Simulation summary

PBEsol predicts that neutral oxygen in an interstitial position in InN3Sc2 (Immm) (under +2.4% of biaxial strain in the (001) plane ({110} on the underlying cubic axes), 30-atom cell) has a maximum host-atom displacement Δr_max of 0.564 Å.
r²SCAN+rVV10 predicts that W2SSe3 (P-6m2) has a computed largest spacing between adjacent energy levels near the Fermi level of 0.613 eV and a computed E_LUMO − E_HOMO of 0.613 eV.
PBE predicts that BiHf6Sb3W6 (R3) has a ρ_calc of 14.92 g/cm3, a ⟨d_NN⟩ of 2.739 Å, a unit cell dimension a of 7.539 Å, a unit-cell parameter c of 18.64 Å, a mean nearest-neighbour (NN) distance of antimony for a coordination number of 12 of 2.977 Å and a mean nearest-neighbour (NN) distance of bismuth for a coordination number of 12 of 3.029 Å.
PBEsol gives a (11-20) slab of C2GePb3 (P3m1) (4.0 Å film) an electron affinity of 4.15 eV.
HSE06@PBE gives a (11-20) slab of CuPt-ordered AsGa2P (R3m) (4.0 Å film) a computed E_g (direct) of 2.605 eV. As measured, GaP0.5As0.5 (alloy, F-43m) has a smallest direct gap of 2.04 eV (polycrystal, 1e+17 carriers per cm³, 300 K, electroreflectance).
PBE gives the (010) surface of SrMgF4 (Cmc21) (7.4 Å film) a ⟨d_NN⟩ of 2.063 Å, a film thickness measured between the outermost atomic centers of 5.799 Å and a shortest interatomic distance d_min of 1.950 Å.
PBE+D3(BJ) predicts that an ultrathin sheet of MoO10SiV2 (P-4) (1 layer) has a ΔE_f of -2.13 eV per atom.
PET-OMAD-S+D3(BJ) (machine-learned potential) gives a neutral single vacancy in trigonal tellurium (27-atom cell, from the pure elements) (remark: doubtful) a ΔE_f of 1.10 eV. Experiment gives Te (P3121) a vacancy formation energy of 0.8 eV (single crystal, approximate, from quenched-in acceptor concentration attributed to vacancies, quenching).
PBE0@PBE predicts that a (10-10) slab of wurtzite cadmium(II) telluride (15.9 Å film) has a computed energy gap of 2.46 eV. As measured, CdTe (P63mc) has a band gap of 1.47 eV (film, UV-Vis absorption).
PBE gives the (100) surface of alpha-CdSO4 (Pmn21) (6.6 Å film) an electron affinity of 4.71 eV.
r²SCAN predicts that a (010) slab of Al3As4Ga3Sb2 (Cm) (12.5 Å film) has a ⟨d_NN⟩ of 2.483 Å, a film thickness measured between the outermost atomic centers of 10.80 Å and a shortest interatomic distance d_min of 2.444 Å.
WC predicts that full-Heusler AlCo2Fe has a mean Fermi speed of 6.296 10⁵ m/s and a largest local spin magnetic moment μ_spin of 2.693 μ_B. In experiments on CoFe0.5Al0.5 (Pm-3m), the ordered moment is 2.68 μB (film, 10 nm, for Fe, 300 K, XMCD sum rules).
LDA predicts that an ultrathin sheet of triniobium octabromide (Nb3Br8) (R-3m) (2 layers) has an electron affinity of 4.53 eV.
MEAM (force field) gives FeMn (P4/mmm) a mean atomic volume of 12.1 Å3/atom.
PBEsol+U gives Ba2NbO6Ti (P4/mmm) a density of states within about 0.4 eV of the Fermi energy of 0.232 states/eV per atom.
revPBE predicts that 3R-calcium disilicide has a ΔE_f of -0.40 eV per atom. In experiments on CaSi2 (C12, R-3m), the formation enthalpy is -151 kJ/mol, or -0.522 eV/atom (298 K).
PET-OMat-S (machine-learned potential) predicts that CuInSSe (Cc) has a lowest zone-center optical phonon frequency (negative if imaginary) of 59.13 cm^-1.
r²SCAN gives NaLaTi2O6 (Cmmm) a computed energy gap of 2.04 eV.
PBEsol predicts that a neutral nitrogen-site vacancy (site 1 of 2) in CN2Ta6 (P312) (27-atom cell, from the pure elements) has a ΔE_f of 4.06 eV.
PBE gives the (110) surface of CeS (Fm-3m) (16.1 Å film) a WF of 2.44 eV. Experiment gives CeS (phase not stated) a work function of 3.95 eV (1700 K, thermionic emission).
PBE gives a (010) slab of Pb6SSe2Te3 (C2/m) (13.2 Å film) an ionisation energy of 4.65 eV.
r²SCAN predicts that a neutral tungsten-site vacancy (6-fold site) in CuGaO8W2 (P2) (24-atom cell) has a total spin moment m_s of the cell of 2 μ_B and a largest local spin magnetic moment μ_spin of 0.866 μ_B.
revTPSS gives HfN5NbTiZr2 (Imm2) (remark: doubtful: it includes the strain energy of another functional's geometry) a mixing energy relative to HfTi3NbN5 and HfZr3NbN5 in the Imm2 structure of 14.58 meV atom⁻¹.
PBE predicts that the (010) surface of Ge2BiSbTe5 (Cm) (12.1 Å film) has a computed E_g (direct) of 0.535 eV.